{"compound": "Nb2AgNaO6", "space_group": "R3", "method": "r2SCAN", "remark": "doubtful", "hole effective mass m_h* harmonically averaged over directions [m₀]": 2.042}
{"compound": "Ag3Ni2Sr", "space_group": "P6/mmm", "method": "MACE-MPA-0 (machine-learned potential)", "remark": "without LO-TO splitting", "highest Γ-point phonon frequency [cm-1]": 191}
{"compound": "SnCO4", "space_group": "I-4", "system": "(001) in-plane biaxial strain of +2.4%", "method": "PBE", "energy difference ΔE with respect to the unstrained lattice [meV/atom]": 1.671, "mean biaxial stress (tension positive) [GPa]": 0.961}
{"compound": "MgGeN2", "space_group": "P3m1", "system": "+2% (0001) biaxial strain, out-of-plane dimension fixed", "method": "MACE-MPA-0 (machine-learned potential)", "energy difference ΔE with respect to the unstrained lattice [meV/atom]": 9.251, "mean biaxial stress (tension positive) [GPa]": 5.652}
{"compound": "MgSeO4", "space_group": "Cmcm", "system": "+3% (001) biaxial strain, out-of-plane dimension fixed", "method": "PBE", "mean NN distance [angstrom]": 1.738, "shortest bond length from Mg to its first coordination sphere [angstrom]": 2.058, "first-shell Mg bond distance (max.) [angstrom]": 2.239}
{"compound": "La2O3", "space_group": "P6/mmm", "system": "(0001) in-plane biaxial strain of -2%", "method": "r2SCAN", "energy difference ΔE with respect to the unstrained lattice [meV/atom]": 10.57, "mean biaxial stress (tension positive) [GPa]": -3.571}
{"compound": "WS2", "system": "2D sheet", "method": "HSE06", "CBM depth below vacuum [eV]": 3.8}
{"compound": "hcp Au", "space_group": "P63/mmc", "system": "+1.6% biaxial strain in the (11-20) plane", "method": "PBE+D3", "lowest zone-center optical phonon frequency (negative if imaginary) [cm-1]": 18.22}
{"compound": "Ni6Pt5Mn", "space_group": "P4/mmm", "system": "+2% (001) biaxial strain, out-of-plane dimension fixed", "method": "PBEsol", "net magnetic moment μ [μB per atom]": 0.8}
{"compound": "ZnCdGe2O6", "space_group": "R3", "system": "lattice fixed to that of CdZnSn2O6", "method": "revPBE", "calculated minimum direct band gap [eV]": 0.678}
{"compound": "Al7InP8", "space_group": "R3m", "method": "PBE+D3", "electron effective mass [m₀]": 0.34}
{"compound": "NbAlC2", "space_group": "P6_3mc", "method": "PBE", "lowest zone-center optical phonon frequency (negative if imaginary) [cm-1]": 86.02}
{"compound": "ZrSiC2", "space_group": "P6_3mc", "method": "MS2", "hole effective mass m_h* harmonically averaged over directions [m₀]": 0.704}
{"compound": "SnSi3O8", "space_group": "C2", "system": "+2% (001) biaxial strain, out-of-plane dimension fixed", "method": "PBE", "mean NN distance [angstrom]": 1.656, "shortest bond length from Si to its first coordination sphere [angstrom]": 1.621, "first-shell Si bond distance (max.) [angstrom]": 1.641}
{"compound": "AlGaBSb3", "space_group": "C222_1", "method": "MACE-MPA-0 (machine-learned potential)", "lowest zone-center optical phonon frequency (negative if imaginary) [cm-1]": 56.64}
{"compound": "MoCrTi4N6", "space_group": "C2/m", "system": "under uniaxial strain of +3.6% in the [100] direction", "method": "r2SCAN", "net magnetic moment μ [μB per atom]": 0.2}
{"compound": "Na2CdSi", "space_group": "F-43m", "method": "LDA", "Voigt–Reuss–Hill shear modulus [GPa]": 22.77, "Hill-averaged Young's modulus [GPa]": 58.14, "elastic tensor component C11 [GPa]": 64.35, "elastic tensor component C12 [GPa]": 32.92, "elastic tensor component C44 [GPa]": 29.20, "Hill-averaged Poisson ratio": 0.277}
{"compound": "TiYO3", "space_group": "Pm-3m", "system": "lattice fixed to that of YAlO3", "method": "PBEsol+U", "net magnetic moment μ [μB per atom]": 0.0, "experimental value": "unstrained TiYO3 (orthorhombic GdFeO3-type perovskite, Pnma): saturation moment per atom = 0.16 μB (single crystal, magnetometry)"}
{"compound": "AlCdS2Cl", "space_group": "P2/m", "method": "LDA", "polycrystalline transverse sound velocity [km/s]": 2.414, "θ_D from elastic constants [K]": 289.0}
{"compound": "Sn2SrPbO6", "space_group": "P4/mmm", "method": "B3LYP", "calculated band gap E_g [eV]": 2.9}
{"compound": "W2Mo", "space_group": "I4/mmm", "method": "PBE", "average volume per atom [Å³ per atom]": 16}
{"compound": "W4S5Se3", "space_group": "P3m1", "method": "optB88-vdW", "remark": "doubtful: it includes the strain energy of another functional's geometry", "formation enthalpy [eV per atom]": -0.8}
{"compound": "KSrCO3F", "space_group": "P-6m2", "system": "+2% biaxial strain in the (0001) plane", "method": "PBE", "lattice constant a [angstrom]": 5.434, "c-axis lattice parameter [angstrom]": 4.732, "ρ_calc [g/cm^3]": 2.823, "mean NN distance [angstrom]": 1.849, "shortest bond length from Sr to its first coordination sphere [angstrom]": 2.366, "first-shell Sr bond distance (max.) [angstrom]": 2.730, "experimental value": "unstrained KSrCO3F (P-6m2): a = 5.26, c = 4.696 Å (293 K, diffraction)"}
{"compound": "CoNiAl2", "space_group": "P4/mmm", "method": "AM05", "near-Fermi-level density of states (DOS, window half-width ≈ 0.2 eV) [states/eV per atom]": 0.545, "⟨v_F⟩ [10⁵ m/s]": 4.184, "spin polarization near the Fermi level [%]": 11.92, "maximum atom-resolved spin moment [μB]": 0.445}
{"compound": "Ru2Pt", "space_group": "P63/mmc", "system": "on the lattice of Ru2Ni", "method": "PBEsol", "ρλ along the c-axis [10⁻¹⁶ Ω m²]": 4.800}
{"compound": "Sn2Rb2O5", "space_group": "P4/mmm", "method": "PBE", "average volume per atom [Å³ per atom]": 18}
{"compound": "Mo3WNb", "space_group": "Fmm2", "system": "(001) in-plane biaxial strain of +2%", "method": "PBEsol", "first-shell Mo bond distance (max.) [angstrom]": 3.221, "lattice strain Δd/d_0 of the (001) planes [%]": -1.835}
{"compound": "SnPtS4", "space_group": "P-3m1", "method": "PBE+D3(BJ)", "Voigt–Reuss–Hill shear modulus [GPa]": 29.21, "Hill-averaged Young's modulus [GPa]": 72.23, "elastic tensor component C11 [GPa]": 165.8, "elastic tensor component C12 [GPa]": 47.77, "elastic tensor component C13 [GPa]": 23.11}
{"compound": "GaScN2", "space_group": "R-3m", "system": "lattice fixed to that of ScInN2", "method": "revPBE", "electron effective mass [m₀]": 0.57}
{"compound": "Pb2GeSe3", "space_group": "P-3m1", "system": "+1.2% [0001]/[1-100] shear strain", "method": "PBE", "energy difference ΔE with respect to the unstrained lattice [meV/atom]": 0.551, "shearing stress (τ) [GPa]": 0.535}
{"compound": "CdCaCl4", "system": "2D sheet", "method": "HSE06@PBE", "ionisation energy [eV]": 9.0}
{"compound": "HgSnSeTe", "space_group": "Pmm2", "system": "under uniaxial strain of +3% in the [010] direction", "method": "PBE+D3(BJ)", "average volume per atom [Å³ per atom]": 28}